First-principles data

When a bismuth-for-strontium substitution in tetragonal perovskite strontium hafnate (1 out of 8) is calculated with RPBE, the total spin magnetic moment of the cell is 1 μ_B and the maximum local spin moment is 0.588 μ_B. When a neutral oxygen self-interstitial in TiSi$_{3}$O$_{8}$ [P2/m] (48 atoms/cell) is calculated with HSE06+D3(BJ)-ATM, the calculated widest band gap in the vicinity of the Fermi level is 2.857 eV and the calculated energy of the lowest unoccupied state relative to the highest occupied state is 2.857 eV. When the (110) surface of CoNi2Cu2 [I4/mmm] (5.2 Å film) is calculated with PBEsol, the E$_{surf}$ is 2.36 J m-2. When Hf$_{2}$GeSiO$_{8}$ [C2/m] is calculated with SevenNet-0 (machine-learned potential), the ΔE$_{f}$ is -2.76 eV/atom. When InYN$_{2}$ [P4/mmm] is calculated with PBE, the cell parameter a is 3.411 Å, the lattice constant c is 4.825 Å, the theoretical density is 6.853 g/cm^3, the mean nearest-neighbour distance is 2.412 Å and the shortest interatomic contact is 2.412 Å. When AgCa(010) [Cmcm] (22.8-Å-thick slab) is calculated with PET-MAD-S 1.6 (machine-learned potential), the E$_{surf}$ is 0.55 J m-2. When orthorhombic silver sulfate is calculated with PBEsol, the calculated minimum direct band gap is 1.365 eV. When a cadmium-for-gallium substitution (6-fold site) in Ga$_{3}$Pt$_{2}$ [P$\bar{3}$m1] (11.1% Cd doping) is calculated with PBEsol, the DOS near E$_{F}$ (about ±0.4 eV) is 0.256 states/eV per atom. When a sheet of SnZrS$_{4}$ [P2/m] (2L) is calculated with r2SCAN+D3(BJ), the mean nearest-neighbour distance is 2.554 Å, the geometric thickness (center to center of the outermost atoms) is 8.847 Å and the mean spacing of neighbouring layers is 5.929 Å. When bulk InBr (Cmcm) is measured, the smallest direct gap is 2.33 eV (2 K, polarised reflection). When the (010) surface plane of indium(I) bromide (InBr) [Cmcm] (12.1-Å-thick slab) is calculated with PBEsol, the calculated minimum direct band gap is 1.379 eV. We ran PBEsol on the (001) surface of Hf3S4 [C2/m] (5.6 Å film) and found that its mean nearest-neighbour distance is 2.532 Å, its slab thickness between the outermost nuclei is 3.272 Å and its shortest interatomic contact is 2.506 Å. When Sc3CuAu2Si3 [Amm2] is calculated with PBE, the DOS near E$_{F}$ (about ±0.4 eV) is 0.266 states/eV per atom and the mixing enthalpy with respect to P31m ScCuSi and P31m ScAuSi is -5.050 meV per atom. We ran LDA on C49 titanium disilicide(001) (3.6-Å-thick slab) and found that its DOS near E$_{F}$ (about ±0.2 eV) is 0.756 states/eV per atom. When LiNa2CuSe2 [P-6m2] is calculated with PBEsol, the cell parameter a is 4.148 Å and the lattice constant c is 7.909 Å. As measured, ZnSnP2 (I-42d) has an ionisation energy of 5.2 eV. When chalcopyrite-type zinc tin phosphide(110) (8.0-Å-thick slab) is calculated with HSE06@PBE, the ionization energy is 5.60 eV. We ran PBEsol on CuAu-ordered Ga2SbAs [P-4m2] and found that its Debye temperature from elastic constants is 285.7 K. We ran SevenNet-0+D3(BJ) (machine-learned potential) on a carbon-for-nitrogen substitution (next to 3 Ge and 1 Zn) in zinc germanium nitride (ZnGeN$_{2}$) [R3m] (1 out of 14) and found that its substitution energy E$_{sub}$ is 1.72 eV. When a cadmium-for-silver substitution (next to 9 Ag, 1 Bi, 3 Sb and 1 Sr) in SrAg$_{4}$SbBi [R3m] (1 out of 16) is calculated with PET-MAD-S 1.6 (machine-learned potential), the substitution energy E$_{sub}$ is 0.04 eV. We ran r2SCAN on Ta$_{2}$BP [R$\bar{3}$m] and found that its ΔE$_{f}$ is -0.71 eV/atom. When an arsenic-for-germanium substitution in MoGeSi [I4mm] (1 out of 9) is calculated with PBE, the DOS near E$_{F}$ (about ±0.4 eV) is 0.215 states/eV per atom. When B4N3P [Cm] is calculated with r2SCAN, the cell parameter a is 9.090 Å, the lattice parameter b is 2.728 Å, the lattice constant c is 4.779 Å, the theoretical density is 3.310 g/cm^3, the mean nearest-neighbour distance is 1.623 Å and the conventional unit-cell parameter β is 100.3 deg. We ran LDA on a lead-for-titanium substitution (site 2 of 2) in VNbTi$_{2}$O$_{8}$ [P1] (1 out of 6) and found that its substitution energy E$_{sub}$ is 5.81 eV. When a neutral lithium interstitial defect in GeSi$_{2}$O$_{6}$ [C2] (pure-element reservoirs, 36-atom supercell) is calculated with PBE (remark: doubtful: it includes the strain energy of another functional's geometry), the formation energy E$_{f}$ is -0.03 eV. When a (100) film of calcium diazenide (CaN$_{2}$) (around 9 angstroms thick, outermost calcium swapped out for strontium) is calculated with PBE, the work function is 2.19 eV. In the lab, AlAs (F-43m) shows an ionisation energy of 6 eV. We ran HSE06@PBE on zinc-blende aluminum arsenide(110) [F$\bar{4}$3m] (12.2-Å-thick slab) and found that its ionization energy is 5.74 eV. As measured, SiO2 (P42/mnm) has an optical gap of 8.75 eV (single crystal, 290 K, optical absorption threshold). When low cristobalite (silica) is calculated with PBE+D3(BJ), the calculated minimum direct band gap is 5.535 eV. We ran rSCAN on the (010) surface of Mo3WSi8 [Immm] (7.9 Å film) (remark: doubtful: it includes the strain energy of another functional's geometry) and found that its E$_{surf}$ is 2.39 J m-2. When Ge substituting for Si (site 1 of 8) in HfW2TiSi4 [Pm] (1 in 16) is calculated with r2SCAN, the cell parameter a is 6.107 Å, the lattice parameter b is 4.025 Å, the lattice constant c is 9.800 Å, the ⟨d$_{NN}$⟩ (dopant site, 9-fold coordination) is 2.659 Å and the relative change in volume per atom is 0.545 %. We ran PBE on a nitrogen-for-oxygen substitution (site 1 of 4) in Ag$_{3}$LaBa$_{2}$O$_{7}$ [Pmmm] (14.3% N doping) and found that its cell parameter a is 4.065 Å, its lattice parameter b is 4.236 Å, its lattice constant c is 12.44 Å, its d$_{avg}$ (doped site to nearest atom) is 1.998 Å and its relative change in volume per atom is 0.276 %. We ran PBE on GeSc$_{2}$Se$_{2}$Te$_{2}$(100) [Imm2] (8.6-Å-thick slab) and found that its calculated energy gap is 0.55 eV. When a sheet of NiClBr [R3m] (2L) is calculated with PET-OMat-S+D3(BJ) (machine-learned potential), the cleaving energy is 0.29 J m-2. When O substituting for C (next to 3 Nb and 3 Zr) in Nb2ZrC3 [P-3m1] (16.7% O) is calculated with r2SCAN, the DOS near E$_{F}$ (about ±0.4 eV) is 0.324 states/eV per atom.